{"formula": "PdPtGe", "sg": "I-4m2, tetragonal", "xc": "PET-OMat-S (machine-learned potential)", "atomic volume [Å³/atom]": 17.0}
{"formula": "NiCu₂", "sg": "Immm, orthorhombic", "xc": "PET-OMAD-S (machine-learned potential)", "atomic volume [Å³/atom]": 10.9}
{"formula": "Ti₂Cd", "sg": "I4/mmm, tetragonal", "case": "-0.8% biaxial strain parallel to (001)", "xc": "DFT-r2SCAN", "atomic volume [Å³/atom]": 18.0, "expt.": "unstrained Ti2Cd (I4/mmm): volume 18.36 Å³/atom (diffraction)"}
{"formula": "CsCl-type MgPd", "xc": "PET-OMAD-S (machine-learned potential)", "atomic volume [Å³/atom]": 15.5, "expt.": "volume 15.78 Å³/atom (diffraction)"}
{"formula": "InAlN₂", "sg": "R3m, rhombohedral", "case": "+0.8% biaxial strain parallel to (0001)", "xc": "DFT-r2SCAN", "atomic volume [Å³/atom]": 13.1}
{"formula": "niningerite (magnesium sulfide)", "case": "at a pressure of 15 GPa", "xc": "PW91", "atomic volume [Å³/atom]": 15.4, "expt.": "MgS (Fm-3m) at ambient pressure: volume 17.61 Å³/atom (diffraction)"}
{"formula": "MgZnO₂", "sg": "P4/mmm, tetragonal", "case": "+1.6% biaxial strain parallel to (110)", "xc": "PET-MAD-S 1.6 (machine-learned potential)", "atomic volume [Å³/atom]": 9.7}
{"formula": "hexagonal La2O2S", "sg": "P-3m1", "case": "at 6 GPa", "xc": "PET-OMat-S+D3(BJ) (machine-learned potential)", "atomic volume [Å³/atom]": 18.4, "expt.": "La2O2S (P-3m1) at ambient pressure: volume 19.70 Å³/atom (diffraction)"}
{"formula": "zinc-blende ZnSe", "sg": "F-43m", "case": "+1% biaxial strain in the (110) plane", "xc": "Stillinger-Weber (force field)", "atomic volume [Å³/atom]": 23.0, "expt.": "unstrained ZnSe (F-43m): volume 22.76 Å³/atom (diffraction)"}
{"formula": "ZrSiC₂", "sg": "R3m, rhombohedral", "xc": "DFT-PBE", "atomic volume [Å³/atom]": 13.5}
{"formula": "cubic antiperovskite K₃OI", "xc": "DFT-PBEsol", "atomic volume [Å³/atom]": 29.2, "expt.": "volume 29.49 Å³/atom (diffraction)"}
{"formula": "dimolybdenum nitride", "sg": "P4₂/mnm, tetragonal", "xc": "r²SCAN+SOC", "atomic volume [Å³/atom]": 12.4, "expt.": "Mo2N (I41/amd): volume 11.76 Å³/atom (diffraction)"}
{"formula": "hexagonal close-packed magnesium", "xc": "PET-MAD-S 1.6 (machine-learned potential)", "atomic volume [Å³/atom]": 22.8, "expt.": "volume 23.79 Å³/atom (diffraction)"}
{"formula": "Cd₃HgTe₄", "sg": "P-43m, cubic", "xc": "PET-OMAD-S (machine-learned potential)", "atomic volume [Å³/atom]": 34.4}
{"formula": "gallium-I", "xc": "PBE+D3", "atomic volume [Å³/atom]": 19.9, "expt.": "volume 19.47 Å³/atom (diffraction)"}
{"formula": "rock-salt strontium sulfide", "xc": "DFT (LDA)", "atomic volume [Å³/atom]": 26.0, "expt.": "volume 27.26 Å³/atom (diffraction)"}
{"formula": "MgCd₂Te₃", "sg": "P3m1, trigonal", "xc": "DFT (LDA)", "atomic volume [Å³/atom]": 32.4}
{"formula": "B1 magnesium oxide", "xc": "PBE+D3(BJ)", "atomic volume [Å³/atom]": 9.5, "expt.": "volume 9.35 Å³/atom (300 K, diffraction)"}
{"formula": "B2 RuTi", "sg": "Pm-3m, cubic", "xc": "DFT-PBEsol", "atomic volume [Å³/atom]": 14.1, "expt.": "volume 14.47 Å³/atom (diffraction)"}
{"formula": "Hg2ZnTe3", "sg": "P3m1", "xc": "Stillinger-Weber (force field)", "atomic volume [Å³/atom]": 31.8}
{"formula": "Mg₃ZnO₄", "sg": "Pm-3m, cubic", "case": "-3% biaxial strain parallel to (001)", "xc": "DFT-PBEsol", "atomic volume [Å³/atom]": 9.1}
{"formula": "rock-salt lithium iodide", "case": "+0.75% biaxial strain parallel to (001)", "xc": "DFT (LDA)", "atomic volume [Å³/atom]": 24.9, "expt.": "unstrained LiI (Fm-3m): volume 27.00 Å³/atom (diffraction)"}
{"formula": "aluminum hydride", "sg": "R-3c, rhombohedral", "xc": "DFT-PBE", "atomic volume [Å³/atom]": 8.9, "expt.": "AlH3 (Pnnm): volume 9.52 Å³/atom (293 K, diffraction)"}
{"formula": "delafossite CuGaO2", "sg": "R-3m", "xc": "DFT (LDA)", "atomic volume [Å³/atom]": 10.8, "expt.": "volume 11.32 Å³/atom (diffraction)"}
{"formula": "WCo₂Al", "sg": "P4/mmm, tetragonal", "xc": "DFT (LDA)", "atomic volume [Å³/atom]": 11.6}
{"formula": "zinc-blende cadmium telluride", "case": "at a pressure of 4.5 GPa", "xc": "Stillinger-Weber (force field)", "atomic volume [Å³/atom]": 30.2, "expt.": "CdTe (F-43m) at ambient pressure: volume 34.01 Å³/atom (diffraction)"}
{"formula": "Ga₂AsN", "sg": "P-4m2, tetragonal", "xc": "DFT-PBE", "atomic volume [Å³/atom]": 17.3}
{"formula": "hexagonal Na3Sb", "sg": "P63/mmc", "xc": "DFT-r2SCAN", "atomic volume [Å³/atom]": 29.0, "expt.": "volume 29.48 Å³/atom (diffraction)"}
{"formula": "AlB2-type yttrium diboride", "xc": "DFT-PBEsol", "atomic volume [Å³/atom]": 11.8, "expt.": "volume 12.12 Å³/atom (diffraction)"}
{"formula": "C", "sg": "Fd-3m", "case": "+1.6% biaxial strain in the (001) plane", "xc": "DFT-PBE", "atomic volume [Å³/atom]": 5.9, "expt.": "unstrained C (Fd-3m): volume 5.67 Å³/atom (283 K, diffraction)"}
{"formula": "antifluorite Li2Se", "sg": "Fm-3m", "case": "at 3 GPa", "xc": "PET-OMAD-S (machine-learned potential)", "atomic volume [Å³/atom]": 16.2, "expt.": "Li2Se (Fm-3m) at ambient pressure: volume 18.05 Å³/atom (diffraction)"}
{"formula": "LiBaAs", "sg": "P-6m2", "case": "at 1.5 GPa", "xc": "DFT-r2SCAN", "atomic volume [Å³/atom]": 26.1}